DFT results

According to DFT (r2SCAN), ordered PbGe₀.₂₅Sn₀.₇₅ (Amm2) (-1.6% equibiaxial strain in (010)) has an a-axis length of 4.627 Å, a b lattice parameter of 9.437 Å, a c-axis lattice parameter of 13.24 Å, a mass density of 7.223 g/cm^3, an average distance from each atom to its closest neighbor of 2.805 Å and a shortest Pb–neighbor distance in the first coordination shell of 2.787 Å. At the DFT (r2SCAN) level, TaIrRhAl (R3m) shows a DOS within ~0.4 eV of E_F of 0.836 states/eV per atom and a maximum zone-centre vibrational frequency of the computational cell of 287.0 cm^-1. At the DFT (PBEsol) level, BeAg₂SiTe₄ (I4̄2m) shows a Hill-averaged shear modulus G_H of 18.17 GPa, a Hill-averaged Young's modulus of 48.88 GPa, an elastic stiffness coefficient c11 of 63.84 GPa, an elastic stiffness coefficient c12 of 44.80 GPa, an elastic stiffness coefficient c13 of 45.02 GPa and an elastic stiffness coefficient c33 of 78.31 GPa. According to RPA@r2SCAN, NaCaLaBr6 (P3) has an enthalpy of formation of -2.26 eV per atom. At the DFT (PBEsol) level, LaRu2GeP (I4mm) shows a B_0 of 139 GPa. According to EAM (force field), Co₂PdPt₅ (I4/mmm) (+2.4% [001] uniaxial strain, lateral dimensions fixed) has a lowest q = 0 optical phonon frequency ν_opt (minus sign if imaginary) of 62.91 cm^-1. At the LAK level, Zr₄Ga₂CN (P3̄m1) (remark: doubtful: it includes the strain energy of another functional's geometry) shows an enthalpy of formation of -1.00 eV per atom. According to DFT (LDA), AgNCO (P2₁/m) (remark: doubtful: it relaxed to a cell whose proportions differ from the given one's by over 8%; without LO-TO splitting) has a top zone-centre optical mode of 2255 cm^-1. Measurements on AgNCO (P21/m) find a highest zone-centre phonon of 2152 cm⁻¹ (powder, FT-IR absorption). According to DFT (r2SCAN), CuPb₂As₃ (Cc) ((010)-plane biaxial strain: +3%, cell clamped out of plane) has a DOS within ~0.4 eV of E_F of 0.262 states/eV per atom, an elastic strain energy of 18.28 meV/atom and a mean in-plane stress σ_∥ (positive = tensile) of 3.277 GPa. At the DFT (PBEsol) level, TiPt2Ni (P4/mmm) (remark: without LO-TO splitting) shows a top zone-centre optical mode of 220 cm^-1. At the vdW-DF-C09 level, FeAuF₆ (R3̄) (using the RuAuF₆ cell parameters) shows a magnetic moment of 0.38 μB per atom. According to hybrid DFT (HSE06), CaIrRuGe₂ (I4̄m2) has a DOS within ~0.2 eV of E_F of 0.353 states/eV per atom. According to DFT (r2SCAN), magnesite (MgCO3) (R-3c) (at 15 GPa) has an a-axis length of 4.526 Å, a c-axis lattice parameter of 14.10 Å, a mass density of 3.357 g/cm^3, an average distance from each atom to its closest neighbor of 1.426 Å, a shortest C–neighbor distance in the first coordination shell of 1.279 Å and a first-shell C bond distance (max.) of 1.279 Å. Experiment gives MgCO3 (magnesite, R-3c) at ambient pressure a = 4.633, c = 15.016 Å and a density of 3 g/cm³ (specific gravity). At the DFT (PBEsol) level, VMo₃Cu₄Al₄ (I4mm) (remark: without LO-TO splitting) shows a top zone-centre optical mode of 320 cm^-1. At the DFT (r2SCAN) level, wurtzite GaP (+1.5% equibiaxial strain in (112̄0)) shows an a-axis length of 3.877 Å, a c-axis lattice parameter of 6.430 Å, a mass density of 4.040 g/cm^3, an average distance from each atom to its closest neighbor of 2.368 Å, a shortest P–neighbor distance in the first coordination shell of 2.368 Å and a first-shell P bond distance (max.) of 2.396 Å. In the lab, GaP (P63mc) shows a = 3.839, c = 6.34 Å (nanostructure, powder X-ray diffraction). In the lab, unstrained GaP (zincblende, F-43m) shows a density of 4.13 g/cm³ (300 K). At the DFT (PBEsol) level, SnPbGe₂Si₈ (P1) (-1.2% equibiaxial strain in (010)) (remark: without LO-TO splitting) shows a top zone-centre optical mode of 507 cm^-1.